Calculated properties

Calculations on rhombohedral Ba₃ZnO₄ (space group R3̄c) with DFT-HSE06 yield a calculated band gap of 3.5 eV.

With DFT-r2SCAN, we obtain for monoclinic Ag₂InGaTe₂Se₂ (space group C2) a density of 5.76 g/cm³, an energy above competing phases of 24 meV/atom and a cohesive energy of 3.00 eV/atom.

Calculations on monoclinic InTa₃O₉ (space group C2/c) with derived from a search for surface states (r²SCAN) yield a share of the crystal's semilocal gap that the face keeps of 73 %.

With r²SCAN+D4, we obtain for rhombohedral platinum disulfide (space group R3̄m) a volume of 20 Å³/atom. In the lab, PtS2 (P-3m1) shows a volume of 18.26 Å³/atom (diffraction).

With DFT-r2SCAN, we obtain for the orthorhombic TiWB(0 1 0) surface (space group Cmcm) a surface energy of 3.1 J/m2.

With DFT-HSE06, we obtain for SrC2O2N2 (space group R3c) a calculated band gap of 5.4 eV.

Calculations on orthorhombic CuTaS₃ (space group Pnma) with r²SCAN+rVV10 yield a bulk modulus of 55 GPa.

Calculations on rhombohedral Bi₁₅Sc₁₆MoS₄₈ (space group R3) with DFT-r2SCAN (remark: the magnetic order is undecided) yield a largest atomic moment of 1.99 μB, a magnetisation of 0.02 T and a lead of parallel spins over the best other order of 0.0 meV per magnetic atom.

Calculations on orthorhombic SrMg₅Al₂ (space group Immm) with DFT-r2SCAN yield a formation energy of -0.1 eV/atom.

With evGW0 from r²SCAN, we obtain for cubic boron phosphide a least direct gap by evGW0 of 4.61 eV. When BP (F-43m) is measured, the smallest direct gap is 4.25 eV (film, photo- and electroreflectance).

With band alignment in G0W0 (on r²SCAN's bands), we obtain for the orthorhombic Li₂Tl₂GeTe₄(0 1 0) surface (space group Ibam) an ionisation energy by G0W0 of 6.12 eV and an electron affinity by G0W0 at the most stable face of 4.90 eV.

Calculations on a neutral Va_Cu center in tetragonal CuCd₂GaTe₄ (space group I4̄) with DFT-r2SCAN yield a change of the net moment by a vacancy of 0.00 μB.